When β-PbO (Pbcm) is calculated with rVV10, the unit cell dimension a is 5.916 Å, the lattice parameter b is 5.565 Å and the c-axis lattice parameter is 4.853 Å. When it is measured, a = 5.891, b = 5.489, c = 4.775 Å (diffraction, on the paper's own axes).